Simulation summary

Crystal  Space group  System  Method  Volume [Å³/atom]  measured
TaNbO5  Pmn21  (001)-plane biaxial strain: -3%  DFT (LDA)  13.1  -
CuAsH4  Cmmm  at 4 GPa  DFT (LDA)  8.0  -
Sn3Si2GeO12  P2  under 5 GPa  DFT-r2SCAN  12.5  -
BaPd2P2  I4/mmm  initially C2/m  DFT-r2SCAN  19.8  -
tetragonal perovskite PbTiO3  -  (100)-plane biaxial strain: +2.4%  DFT-PBE  14.5  unstrained PbTiO3 (P4mm): volume 12.67 Å³/atom (158 K, diffraction)
K3NbO8  I-42m  -  vdW-DF-cx  15.1  -
LaTiO2S  P4/mmm  -  SevenNet-l3i5 (machine-learned potential)  15.1  -
YSc2InN4  Pmm2  (001)-plane biaxial strain: +1.6%  DFT-PBE  13.0  -
InCuO  Pma2  under 2 GPa  DFT-PBE  16.5  -
CdS  P63mc  -  DFT-PBE  26.1  CdS (F-43m): volume 24.81 Å³/atom (diffraction)
LuBi2O4Cl  P4/mmm  -  PBEsol+D3  15.7  volume 16.18 Å³/atom (diffraction)
alpha-GeSe  -  -  DFT (LDA)  21.6  volume 22.57 Å³/atom (diffraction)
HfTiB4  P6/mmm  -  MACE-MPA-0 (machine-learned potential)  9.3  -
Ag8Cu7Al  P3m1  -0.75% uniaxial strain along [11-20]  DFT-PBE  15.3  -
La2FeAlO6  R-3  (0001)-plane biaxial strain: +0.5%  DFT-PBEsol  10.9  -
PbGe7  P3m1  -  DFT-PBEsol  25.5  -
CsCl-type NiAl  -  -  RPBE  12.4  volume 11.96 Å³/atom (diffraction)
PdNiAuZn  P4/nmm  -  DFT-PBE  14.3  -
Au4Ag5Sn3  P3m1  (0001)-plane biaxial strain: +2.4%  PET-OMat-S (machine-learned potential)  20.3  -
ZrHfN2  R-3m  -  MACE-MPA-0 (machine-learned potential)  11.9  -
CsCdP3O6  R3  -  DFT-PBEsol  17.3  -
CsAgO  I4/mmm  -  DFT-PBEsol  26.3  volume 26.96 Å³/atom (diffraction)
Ge2SiN4  Pm  -  DFT (LDA)  11.5  -
NbGe2  I4/mmm  relaxed from the MoSi2 structure type  PET-OMAD-S (machine-learned potential)  16.0  -